Computed values

Within r2SCAN+rVV10, Ba2SbBr [Fd-3m] is found to have a formation energy of -1.79 eV atom⁻¹.
MnGa2Ge [P42/mnm] was studied in DFT-r2SCAN, where its formation energy equals -0.01 eV atom⁻¹.
Within HSE06+D3, Cu2SrO4 [Fmmm, orthorhombic] is found to have a formation energy of -1.21 eV atom⁻¹.
ZnCd2HgSb4 [P2_1, monoclinic] was studied in DFT-HSE06, where its formation energy equals -0.07 eV atom⁻¹.
Ga2ScCu3O6 [C2/m, monoclinic] was studied in r2SCAN+U, where its formation energy equals -1.93 eV atom⁻¹.
Within DFT-r2SCAN, Ti5LiC4O2 [P-3m1, trigonal] is found to have a formation energy of -1.64 eV atom⁻¹.
W3Ge2 [I4/mmm, tetragonal] was studied in DFT-PBEsol, where its formation energy equals 0.03 eV atom⁻¹.
Al7MgCu24S32 [Cm, monoclinic] was studied in DFT-r2SCAN, where its formation energy equals -0.62 eV atom⁻¹.
Within DFT-r2SCAN, Cr2O4F [C2/c, monoclinic] is found to have a formation energy of -2.18 eV atom⁻¹.
B6C [C2/m, monoclinic] was studied in DFT-r2SCAN, where its formation energy equals -0.04 eV atom⁻¹.
AgK3CO3 [P6_3/mmc, hexagonal] was studied in DFT-r2SCAN, where its formation energy equals -1.14 eV atom⁻¹.
Cs2Hf3O8 [C2/m, monoclinic] was studied in DFT-HSE06, where its formation energy equals -2.83 eV atom⁻¹.
Bi3As5O12 [P1] was studied in r2SCAN+D4, where its formation energy equals -1.35 eV atom⁻¹.
AlGaMgSiN4 [Pc, monoclinic] was studied in r2SCAN+rVV10, where its formation energy equals -1.30 eV atom⁻¹.
Within HSE06+D3, β-tellurium dioxide [Pbca, orthorhombic] is found to have a formation energy of -0.99 eV atom⁻¹. In experiments on it, the formation enthalpy is -77.1 kcal/mol (tellurite).
Within r2SCANh, defect-spinel aluminium sulphide is found to have a formation energy of -1.27 eV atom⁻¹. Measurements on Al2S3 (P61) find a formation enthalpy of -724 kJ/mol (single crystal, 298 K).
CuAu-I AlGaAs2 was studied in r2SCAN+rVV10, where its formation energy equals -0.52 eV atom⁻¹.
Within r2SCAN+rVV10, NaLiPbSnBi6 [R3m] is found to have a formation energy of -0.10 eV atom⁻¹.
strontium metatantalate [P4/mmm, tetragonal] was studied in DFT-r2SCAN, where its formation energy equals -3.27 eV atom⁻¹.
Within r2SCAN+rVV10, Rb2Ba2SbP [Cmm2] is found to have a formation energy of -0.86 eV atom⁻¹.
Within DFT-r2SCAN, CoNaGe2O6 [P-31m, trigonal] is found to have a formation energy of -1.76 eV atom⁻¹.
α-bismuth(III) telluride was studied in vdW-DF-cx, where its formation energy equals -0.22 eV atom⁻¹. In the lab, it shows a formation enthalpy of -77.4 kJ/mol (298 K).
Within DFT-HSE06, BaHfP2 [R-3m] is found to have a formation energy of -1.27 eV atom⁻¹.
CsLiBe2I3BrCl2 [P1] was studied in r2SCAN+rVV10, where its formation energy equals -1.42 eV atom⁻¹.
Within DFT-r2SCAN, BeMgSi2As4 [I-42m, tetragonal] is found to have a formation energy of -0.28 eV atom⁻¹.
Ca3YCu4O8 [I4/mmm] was studied in DFT-r2SCAN, where its formation energy equals -2.12 eV atom⁻¹.
Within r2SCAN+rVV10, In17ScN18 [R3m, rhombohedral] is found to have a formation energy of -0.25 eV atom⁻¹.
Within r2SCAN+rVV10, Bi4Pb5Ge2Te13 [P-1, triclinic] is found to have a formation energy of -0.28 eV atom⁻¹.
ZnCdSiSe4 [I-4, tetragonal] was studied in HSEsol, where its formation energy equals -0.67 eV atom⁻¹.
Within DFT-r2SCAN, ZnBeVBO6 [C2] is found to have a formation energy of -2.34 eV atom⁻¹.
Cs2Mo3O10 [C2/c] was studied in DFT-HSE06, where its formation energy equals -2.06 eV atom⁻¹. Experimentally, Cs2Mo3O10 (C2/c) has a formation enthalpy of -3075 kJ/mol (monoclinic, powder, 298.15 K, solution calorimetry).
Li4B3C5 [Cmm2, orthorhombic] was studied in DFT-r2SCAN, where its formation energy equals -0.34 eV atom⁻¹.